Simulation summary

hybrid DFT (HSE06) gives Fe substituting for Sn in SnGeSi2O8 (P2) (1 in 4) an a-axis lattice constant of 4.290 angstrom, a lattice parameter b of 5.254 angstrom, a c of 4.713 angstrom, a doped-site bond distance d_avg, averaged over the 6 nearest neighbours of 1.919 angstrom and a change in average atomic volume of -1.373 %.
DFT-LDA predicts that the (010) surface of Pt6Ni5Si (Cmmm) (5.8 Å film) has a DOS within ~0.2 eV of E_F of 1.604 states/eV per atom, a spin polarization P close to the Fermi level of -44.30 % and a maximum site-projected spin moment of 0.702 Bohr magnetons.
DFT (r2SCAN) gives Ag1 Fr1 Li2 S2 (C2/m) an effective mass of electrons of 0.46 m_e.
DFT (PBEsol) gives Cu1 Nb2 Zn3(101̄0) (P6₃/mmc) (4.3 Å film) a workfunction of 4.23 eV.
r²SCAN+rVV10 gives an iron atom occupying a titanium lattice site in baddeleyite-type TiO₂ (1 in 16) a calculated largest spacing between adjacent energy levels near the Fermi level of 0.934 eV and a calculated occupied-unoccupied gap of 0.934 eV. As measured, undoped TiO2 (phase not stated) has a band gap of 3.0 eV (298 K).
DFT (r2SCAN) predicts that a neutral vacancy on the tungsten sublattice (site 2 of 2) in Hf1 O5 W1 (Pm) (28-atom cell) has a mean radial displacement of the defect's first coordination shell (positive outward) of 0.281 angstrom and a maximum change in position of a host atom of 0.548 angstrom.
DFT (r2SCAN) gives a silicon atom occupying a carbon lattice site in C1 In2 La6 O1 (Fm3̄m) (1 in 4) an a-axis lattice constant of 10.45 angstrom, a doped-site bond distance d_avg, averaged over the 6 nearest neighbours of 2.795 angstrom and a change in average atomic volume of 3.311 %.
DFT (r2SCAN) predicts that Ba1 Cd2 Cs2 Te4(0 1 0) (C2/m) (9.4 Å film) has a calculated electronic band gap of 1.48 eV.
DFT (PBEsol) predicts that neutral antisite sulfur on the indium sublattice in C2 In1 S1 Sc4 (P6̄m2) (32-atom cell) has a DOS within ~0.4 eV of E_F of 0.312 states/eV per atom.
r²SCAN+SOC gives double perovskite Ba₂DySbO₆ (remark: doubtful: so small a gap may close between the k-points) a calculated electronic band gap of 0.05 eV. In the lab, it shows a band gap of 4.52 eV (UV-Vis reflectance).
DFT (r2SCAN) gives Cd1 Cs1 Li1 Te2(1 0 0) (I4̄m2) (9.2 Å film) a valence band maximum below the vacuum level of 5.10 eV.
GW (G0W0@PBE) gives Al6 As6 Ga1 P1 (R3m) a calculated largest spacing between adjacent energy levels near the Fermi level of 1.953 eV and a calculated occupied-unoccupied gap of 1.953 eV.